Computed values

[r2SCAN meta-GGA] USSe (Pnma), +1.5% uniaxial strain along [100]: net magnetic moment μ = 0.67 μB/atom; vs lab value: unstrained USSe (Pnma): saturation moment per atom 0.3633 μB (2 K, SQUID magnetometry)
[HSE06 hybrid DFT] Sc2FeTl4Sn2 (I4/mmm, #139) (remark: doubtful: it relaxed to a cell whose proportions differ from the given one's by over 8%): calculated Eg = 0.00 eV